{"compound": "Fe2Co3Ni3", "space_group": "Pmmm", "system": "+4.5% biaxial strain in the (001) plane", "method": "DFT-r2SCAN", "net spin moment [Bohr magnetons per atom]": 1.71}
{"compound": "CdCoSe₂", "space_group": "R3m", "method": "DFT-PBEsol", "net spin moment [Bohr magnetons per atom]": 0.50}
{"compound": "MnFeCoSn", "space_group": "F4̄3m", "method": "DFT-PBEsol", "net spin moment [Bohr magnetons per atom]": 1.02, "lab value": "saturation moment per atom 1.025 μB (5 K, SQUID-VSM magnetometry)"}
{"compound": "EuRu₂CGe", "space_group": "Cmcm", "method": "PBE+U", "net spin moment [Bohr magnetons per atom]": 1.38}
{"compound": "nickel(II) tungstate", "space_group": "Cmmm", "system": "AFM stacking of FM (010) layers", "method": "DFT (LDA)", "net spin moment [Bohr magnetons per atom]": 0.00}
{"compound": "Ba₄Ni₉In₁₃", "space_group": "P6̄m2", "method": "DFT-PBE", "net spin moment [Bohr magnetons per atom]": 0.00}
{"compound": "half-Heusler MnPdSb", "space_group": "F4̄3m", "method": "DFT-r2SCAN", "net spin moment [Bohr magnetons per atom]": 1.41, "lab value": "saturation moment per atom 1.32 μB (C1b)"}
{"compound": "La₄PdNiO₈", "space_group": "C2/m", "method": "r²SCAN+rVV10", "remark": "not the ground state", "net spin moment [Bohr magnetons per atom]": 0.14}
{"compound": "YMn₄Sn₈", "space_group": "I4/mmm", "method": "DFT-PBE", "net spin moment [Bohr magnetons per atom]": 0.00}
{"compound": "MgDy", "space_group": "Pm-3m", "method": "DFT-PBEsol", "net spin moment [Bohr magnetons per atom]": 2.40}
{"compound": "NiFe", "space_group": "Pmmn", "method": "DFT-PBEsol", "net spin moment [Bohr magnetons per atom]": 1.56, "lab value": "Fe0.5Ni0.5 (alloy, Fm-3m): saturation moment per atom 1.56 μB (single crystal, 300 K, disordered, volume magnetization)"}
{"compound": "CoCu", "space_group": "P3m1", "method": "DFT-PBE", "net spin moment [Bohr magnetons per atom]": 0.79}
{"compound": "InNi₃", "space_group": "Cmmm", "system": "same cell size and shape as PdNi₃", "method": "revTPSS", "net spin moment [Bohr magnetons per atom]": 0.13}
{"compound": "Ni", "space_group": "Fm-3m", "method": "DFT-PBE", "net spin moment [Bohr magnetons per atom]": 0.63, "lab value": "saturation moment per atom 0.606 μB (extrapolated to 0 K)"}
{"compound": "bismuth orthovanadate", "space_group": "P4̄m2", "system": "same cell size and shape as BiNbO₄", "method": "vdW-DF-C09", "net spin moment [Bohr magnetons per atom]": 0.02}
{"compound": "BaFeV₂O₇", "space_group": "Pmn2₁", "method": "DFT-r2SCAN", "net spin moment [Bohr magnetons per atom]": 0.55}